Mg4AlB (P6/mmm, no. 191), wavelength: 250, thickness: 10
functional: PBE, from the optical spectrum
intraband plasma energy ħω_p: 5.13 eV

MgInN (P4/nmm, no. 129)
functional: r²SCAN+rVV10, from the optical spectrum
intraband plasma energy ħω_p: 4.85 eV

Li5MgAlSn (R3m, no. 160)
functional: r²SCAN, from the optical spectrum
intraband plasma energy ħω_p: 5.70 eV

LiMg2O2 (R-3m, no. 166)
functional: r²SCAN+rVV10, from the optical spectrum
intraband plasma energy ħω_p: 2.38 eV

BaOsO3 (Pm-3m, no. 221)
functional: r²SCAN, from the optical spectrum
intraband plasma energy ħω_p: 3.02 eV

lutetium dodecaboride (LuB12) (Fm-3m, no. 225), wavelength: 633, thickness: 10
functional: r²SCAN, from the optical spectrum
intraband plasma energy ħω_p: 5.45 eV
observed: plasma energy = 4.9 eV (fit to optical spectra)

BaMg2IrH8 (P-3m1)
functional: r²SCAN+rVV10, from the optical spectrum
intraband plasma energy ħω_p: 3.20 eV

Ba3SbF4 (P4/mmm, no. 123)
functional: r²SCAN+rVV10, from the optical spectrum
intraband plasma energy ħω_p: 2.93 eV

ScAl2 (P63/mmc, no. 194)
functional: r²SCAN, from the optical spectrum
intraband plasma energy ħω_p: 4.06 eV

Li9Pb7 (P4/mmm, no. 123), wavelength: 633, thickness: 10
functional: r²SCAN, from the optical spectrum
intraband plasma energy ħω_p: 7.09 eV

KHgCl (Cmcm, no. 63), wavelength: 633, thickness: 10
functional: r²SCAN, from the optical spectrum
intraband plasma energy ħω_p: 1.90 eV

PdGaO2 (R-3m, no. 166), wavelength: 633, thickness: 10
functional: r²SCAN+rVV10, from the optical spectrum
intraband plasma energy ħω_p: 3.94 eV